Formula; Space group; System; Theory; Result; experiment
LaTeBr; P4/nmm, tetragonal; -; r2SCAN+rVV10; volume 30.5 Å³ per atom; -
LiVPO3F4; P1, triclinic; element: Li; r2SCAN+U; "mean binding energy of the Li 4.36 eV per atom; mean voltage for removing all the Li 4.36 V; swelling with the Li, against the emptied crystal 2.8 %; energy above rivals with all the Li removed 19 meV per atom; mean voltage of taking out all its Li 4.36 V"; -
Sr3MnAsF5; R3m, rhombohedral; -; r2SCAN+U; "gain of a non-collinear order over the lowest collinear one 8.3 meV per magnetic atom; gain of a non-collinear order with the crystal held 8.3 meV per magnetic atom; gain of a non-coplanar order over the lowest flat or collinear one 0.0 meV per magnetic atom; gain of the lowest order found, collinear or not, over the try's own 12.2 meV per magnetic atom; angle between the nearest spins that lie on no one line 120 °; net moment per magnetic atom with spins free to turn 0.00 μB"; -
B2 TiFe; -; -; PBE; net magnetic moment 0.00 μB per atom; -
Ca2OCl2; P-3m1, trigonal; -; r2SCAN+rVV10; volume 20.8 Å³ per atom; -
Li2BaGeS4; I-42m; -; PBEsol; density 3.35 g/cm³; density = 3.303 g/cm³ (tetragonal, calculated from X-ray cell)
NiSnF6; R-3, rhombohedral; -; r2SCAN+rVV10; "density 4.90 g/cm³; energy above competing phases -65 meV/atom; cohesive energy 4.30 eV/atom"; -
Li11Ba2Cd6; R-3m; -; r2SCAN; calculated band gap 0.00 eV; -
Cs4Sn2I7Br5; Pm; -; r2SCAN+rVV10; "density 4.72 g/cm³; energy above competing phases 9 meV/atom; cohesive energy 2.76 eV/atom"; -
CaHBO3; P21; -; HSE06; volume 10.9 Å³ per atom; CaHBO3 (P21/c): volume = 10.61 Å³/atom (diffraction)
ClO2; P-1; -; r2SCAN+D4; net magnetic moment 0.00 μB per atom; -
InTeI; Pmn21, orthorhombic; -; r2SCAN+rVV10; formation energy -0.53 eV per atom; -
orthorhombic LaScO3; Pnma; -; r2SCAN; "density 5.78 g/cm³; energy above competing phases -63 meV/atom; cohesive energy 7.13 eV/atom"; density = 5.786 g/cm³ (perovskite, from unit-cell volume)
Nb5B2P; I4/mcm; -; PBEsol; formation energy -0.84 eV per atom; -
ScAlC; P4/nmm, tetragonal; -; r2SCAN; volume 14.2 Å³ per atom; -
yellow thallium iodide; -; -; PBE; "density 6.48 g/cm³; energy above competing phases 23 meV/atom; cohesive energy 2.32 eV/atom"; density = 7.09 g/cm³ (yellow), cohesive energy = 425 kJ/mol, or 2.2 eV per atom (heats of formation)
Gd4O3N2; Cm; -; PBE; formation energy -2.55 eV per atom; -
LiRhTl2; Fm-3m; -; r2SCAN; volume 18.4 Å³ per atom; -
CoZnGa2; P42/mnm, tetragonal; -; PBE; net magnetic moment 0.00 μB per atom; -
PtIn6Ge2O9; Fm-3m, cubic; -; r2SCAN; volume 14.3 Å³ per atom; volume = 14.14 Å³/atom (293 K, diffraction)
PtGeS; R3, rhombohedral; -; HSE06; calculated band gap 1.59 eV; -
LiMnCrS4; Imma, orthorhombic; -; PBE; net magnetic moment 0.86 μB per atom; -
sulvanite-type copper niobium selenide; -; -; r2SCAN+rVV10; formation energy -0.58 eV per atom; -
LiOsO4; C2/m, monoclinic; -; r2SCAN; net magnetic moment 0.00 μB per atom; -